With DFT-PBEsol, we obtain for AuGaTe2(11-20) surface (R3m) (8.9 Å film) a mean distance to the nearest neighbour of 2.622 Å, a distance between the film's outermost nuclei of 7.835 Å and a shortest distance between two atoms of 2.569 Å. With DFT-PBEsol, we obtain for ordered CdSe0.25Te0.75 (R3m) a lattice constant a of 4.523 Å and a lattice constant c of 44.25 Å. Calculations on the (100) surface of alpha-CdSO4 (Pmn21) (13.2 Å film) with DFT-PBE yield a mean distance to the nearest neighbour of 1.619 Å, a distance between the film's outermost nuclei of 12.25 Å and a shortest distance between two atoms of 1.480 Å. Calculations on tin monosulfide (Pnma) with DFT-PBEsol yield a computed band gap of 0.60 eV. When it is measured, the band gap is 1.06 eV (single crystal, XPS and inverse photoemission). Calculations on the Rh_Zn^{×} defect in spinel zinc rhodium oxide (56-atom cell) with DFT-HSE06 yield a computed widest gap near the Fermi level of 2.434 eV, a computed gap between filled and empty levels of 2.434 eV, a net spin moment of the cell of 3 μB and a largest spin moment on one atom of 2.154 μB. In the lab, undoped ZnRh2O4 (spinel, Fd-3m) shows a band gap of 2.2 eV (approximate value). Calculations on ordered In0.5Ga0.5N(11-20) surface (P3m1) (10.1 Å film) with RPBE (remark: doubtful: it includes the strain energy of another functional's geometry) yield a surface energy of 1.09 J/m2. Calculations on PdAu(11-20) surface (R-3m) (7.0 Å film) with DFT (LDA) yield a work function of 5.29 eV. Calculations on ordered Hf0.5Ti0.5N (P1) with DFT-PBE yield a density of states within about 0.4 eV of the Fermi level of 0.380 states/eV per atom.